First-principles data

orthorhombic FeMoB2 (space group Pmc21, no. 26), +2% (100) biaxial strain, out-of-plane dimension fixed
functional: DFT-PBEsol
DOS within ~0.2 eV of E_F: 0.648 states/eV per atom
spin polarization P close to the Fermi level: -40.61 %
maximum local spin moment: 1.479 μB
E(ε) − E(0): 15.05 meV atom⁻¹
mean in-plane normal stress in the tension-positive convention: 13.01 GPa

tetragonal B3SbP4 (space group P-4m2, no. 115)
functional: DFT-HSE06
theoretical band gap: 0.0 eV

Hf2Sn2S5Se3 (space group Pm)
functional: HSEsol
theoretical band gap: 0.4 eV

trigonal ordered Hg0.5Zn0.5S (space group P3m1, no. 156)
functional: Stillinger-Weber (force field)
remark: without LO-TO splitting
highest-frequency Γ mode without LO–TO splitting: 450 cm⁻¹

tetragonal Pb2MnBa (space group I4/mmm, no. 139)
functional: DFT-PBE
DOS within ~0.2 eV of E_F: 0.744 states/eV per atom
maximum local spin moment: 3.568 μB

GeSiO4 (space group C2), -3% biaxial strain in the (001) plane
functional: DFT-HSE06
theoretical smallest valence-to-conduction band gap at the same k-point: 6.395 eV

monoclinic Ni6Pd3Fe2Mn (space group Pm, no. 6), -0.75% uniaxial strain parallel to [001]
functional: DFT-PBEsol
DOS within ~0.4 eV of E_F: 0.777 states/eV per atom
spin polarization P close to the Fermi level: -40.27 %
maximum local spin moment: 3.434 μB
E(ε) − E(0): 0.436 meV atom⁻¹
uniaxial stress (tension positive): -1.563 GPa

2H-Si0.5Ge0.5
functional: MS2
ΔE relative to P3m1: 15.69 meV atom⁻¹

trigonal Ga4TeSeS2 (space group P3m1, no. 156), -3.6% equibiaxial strain in (0001)
functional: PBE+D3(BJ)
lowest zone-center optical phonon frequency (negative if imaginary): 21.47 cm⁻¹

trigonal AlGaNP (space group P3m1, no. 156), at 6 gigapascals
functional: DFT-PBEsol
mean atomic volume: 15 Å³ per atom

tetragonal TiAl2PbO6 (space group P4/mmm, no. 123)
functional: SevenNet-0+D3(BJ) (machine-learned potential)
formation energy from the elements: -2.3 eV/atom

CaF2-type cobalt disilicide
functional: CHGNet 0.3.0 (machine-learned potential)
bulk modulus B: 163 GPa
experimental value: CoSi2 (Fm-3m): bulk modulus 158 GPa (298 K, 660 A film on Si(100), from fitted C11 and C12, Brillouin scattering)

orthorhombic SnTi2O6 (space group C222, no. 21)
functional: optB86b-vdW
theoretical band gap: 3.5 eV

cristobalite-like boron phosphate, -0.5% uniaxial strain parallel to [100]
functional: DFT-PBE
E(ε) − E(0): 0.215 meV atom⁻¹
uniaxial stress (tension positive): -0.607 GPa

hexagonal Pt2Mn3W3 (space group P-6m2, no. 187), +1.5% equibiaxial strain in (11-20)
functional: DFT-PBEsol
mean atomic volume: 14 Å³ per atom

cubic IrNb3 (space group Pm-3n, no. 223), -1.2% equibiaxial strain in (001)
functional: DFT-PBEsol
mean atomic volume: 16 Å³ per atom
experimental value: unstrained IrNb3 (Pm-3n): volume 16.92 Å³/atom (diffraction)